First-principles data

We ran PET-OMat-S (machine-learned potential) on Mg₇Se₅Te₂ [R3m, No. 160] (uniaxial strain ∥ [11-20]: +1%) and found that its strain energy Es is 0.368 meV/atom and its uniaxial normal stress (compression negative) is 0.404 GPa.
When the Sc-Ag compound ScAg₅ [C2/m, No. 12] is calculated with SG4 (remark: doubtful: it includes the strain energy of another functional's geometry), the enthalpy of formation is -0.11 eV atom⁻¹.
In the lab, SrP (P-62m) shows a volume of 28.14 Å³/atom (diffraction). We ran WC on SrP (strontium phosphide) [C2/m, No. 12] and found that its volume per atom is 29.9 A^3/atom.
We ran EAM (force field) on the Fe-Ni compound Fe₇Ni [Pmmm, No. 47] (-2% (100) biaxial strain) and found that its strain energy Es is 4.712 meV/atom and its average in-plane stress (tensile positive) is -3.312 GPa.
When TiO2 (P21/c) is measured, the volume is 8.68 Å³/atom (diffraction). When baddeleyite-type TiO2 [P21/c] is calculated with DFT (LDA), the volume per atom is 9.3 A^3/atom.
We ran DFT (LDA) on MgCu2GeSe4 [I-4] and found that its absorption edge at α = 10 μm⁻¹ is 1.077 eV, its optical reflectance for 589 nm light is 26.81 %, its 589 nm refractive index is 2.800, its extinction coefficient at 589 nm is 0.929, its 193 nm refractive index is 2.197 and its extinction coefficient at 193 nm is 2.244.
We ran DFT-r2SCAN on Mg2TiO4 [Imma] and found that its volume per atom is 10.7 A^3/atom.
We ran DFT-PBEsol on the U-Co-Sn compound UCoSn₅ [P4/mmm, No. 123] (remark: doubtful) and found that its highest spin magnetic moment among all atomic sites is 2.013 μ_B.